First-principles data

tetragonal Zr2FeZn [#123] by r²SCAN → elastic stiffness constant C12 79.92 GPa, elastic stiffness constant C13 79.23 GPa, elastic stiffness constant C33 155.6 GPa, elastic stiffness constant C44 28.13 GPa, largest atomic spin magnetic moment 1.851 μB, Poisson's ratio from the Hill-averaged bulk and shear moduli 0.346
triclinic ScTeSe [#1] by r²SCAN → average DOS within approximately ±0.4 eV of the Fermi level 0.345 states/eV per atom, maximum zone-centre vibrational frequency of the computational cell 250.3 1/cm, enthalpy of mixing ΔH_mix from the Immm end members ScTe2 and ScSe2 29.52 meV atom⁻¹
orthorhombic BaSbAs [#38] by PET-MAD-S 1.6 (machine-learned potential) → B0 37 GPa
cubic AgCuSb [#216] by r²SCAN → V/N 19.5 Å3/atom
orthorhombic ZrSc2Pt3Pd3In3 [#44], -1% (100) biaxial strain by HSE06 → V/N 17.4 Å3/atom
rhombohedral ordered Ga0.25Al1.75NP [#160] by PET-OMAD-S (machine-learned potential) → elastic stiffness constant C44 44.90 GPa, Poisson's ratio from the Hill-averaged bulk and shear moduli 0.314, empirically predicted hardness HV 7.415 GPa, aggregate compressional wave velocity VP 7.720 km s⁻¹, transverse elastic wave velocity in the polycrystal 4.018 km s⁻¹, Debye characteristic temperature from elastic data 543.2 K
hexagonal ScPdAg [#194] by HSE12 → calculated bandgap energy 0.00 eV
monoclinic TiVS3Se [#8] by r²SCAN → net magnetic moment μ 0.18 μB per atom
cubic AgInC4N4 [#215], under 1.5 GPa by PBEsol → min. optical phonon freq. at Γ (imag. as negative) -38.06 1/cm, ε∞ (isotropic average) 2.407, orientationally averaged refractive index in the long-wavelength limit 1.552, ne − no 0.000
PtGeTe [Pmn21] by r²SCAN → crystal density 10.12 g/cm3, nearest-neighbor distance averaged over all atoms 2.557 Å, unit-cell parameter a 3.958 Å, b 5.206 Å, lattice parameter c 6.297 Å, average Pt-site bond length (6 nearest neighbors) 2.611 Å
chalcopyrite CuGaS2, -2% [110] uniaxial strain by HSE06 (remark: without LO-TO splitting) → maximum zone-center phonon frequency (no LO-TO splitting) 369 1/cm [lab value: unstrained CuGaS2 (chalcopyrite, I-42d): highest zone-centre phonon 372 cm⁻¹ (Raman spectroscopy)]
orthorhombic Ca2Pt5AuAl4 [#65], +0.75% [001] uniaxial strain by r²SCAN (remark: without LO-TO splitting) → maximum zone-center phonon frequency (no LO-TO splitting) 415 1/cm
hexagonal NiSi [#194] by PBEsol → V/N 12.4 Å3/atom [lab value: NiSi (Pnma): volume 12.10 Å³/atom (diffraction)]
γ-InSe [#160] by LDA (remark: without LO-TO splitting) → maximum zone-center phonon frequency (no LO-TO splitting) 227 1/cm [lab value: highest zone-centre phonon 227 cm⁻¹ (gamma (layered), Raman)]
tetragonal ordered HgSn0.5Ge0.5P2 [#82] by HSE06 → formation energy from the elements -0.03 eV atom⁻¹
tetragonal RhCo3Zn4 [#123], with the lattice vectors of RhPt3Zn4 by PBEsol+SOC → average DOS within approximately ±0.2 eV of the Fermi level 1.479 states/eV per atom, largest atomic spin magnetic moment 1.176 μB, maximum absolute local orbital moment 0.149 μB
hexagonal Ni3InSn2 [#191], +3% equibiaxial strain in (0001), other strain components zero by HSE06 → min. optical phonon freq. at Γ (imag. as negative) 82.48 1/cm
monoclinic PtTlF6 [#12] by optB88-vdW → formation energy from the elements -1.72 eV atom⁻¹
tetragonal BaNi2Si2O7 [#139] by PBEsol (remark: not the ground state) → min. optical phonon freq. at Γ (imag. as negative) -249.7 1/cm
orthorhombic YAlO3 [#62] by PET-MAD-S 1.6 (machine-learned potential) → V/N 10.2 Å3/atom [lab value: YAlO3 (P63/mmc): volume 12.34 Å³/atom (diffraction)]
rhombohedral ordered In0.4Ga0.4Al0.2N [#160] by PBEsol → transverse elastic wave velocity in the polycrystal 3.560 km s⁻¹, Debye characteristic temperature from elastic data 506.1 K
trigonal H2Mg2O3 [#164] by HSE06+D3(BJ) → calculated Eg^dir 6.053 eV
rhombohedral NaBiHf2O6 [#146], +2% [11-20] uniaxial strain by r²SCAN → min. optical phonon freq. at Γ (imag. as negative) 91.94 1/cm, ε∞ (isotropic average) 4.605, orientationally averaged refractive index in the long-wavelength limit 2.146
orthorhombic TaNb2Cr2Mo [#65] by AM05 → average DOS within approximately ±0.2 eV of the Fermi level 0.799 states/eV per atom
rhombohedral Pb3SnTe4 [#166] by HSEsol → calculated bandgap energy 0.89 eV
orthorhombic TaMo2Mn [#71] by MACE-MPA-0 (machine-learned potential) → min. optical phonon freq. at Γ (imag. as negative) 130.8 1/cm
orthorhombic Ta2Pb [#63] by PBEsol → B0 166 GPa
tetragonal Al2CS [#115], under 6 GPa by PET-OMat-S (machine-learned potential) → V/N 14.7 Å3/atom
orthorhombic LaGaSe2 [#26] by HISS → electron effective mass m* 0.47 m0
rhombohedral Al5N2P2Sb [#160], +1.5% [11-20] uniaxial strain by PET-OMat-S (machine-learned potential) (remark: without LO-TO splitting) → maximum zone-center phonon frequency (no LO-TO splitting) 696 1/cm
LiScSSe [Cc] by r2SCANh → V/N 24.6 Å3/atom
orthorhombic ordered Cd0.75Zn0.25Te0.75S0.25 [#25] by r²SCAN → min. optical phonon freq. at Γ (imag. as negative) 31.47 1/cm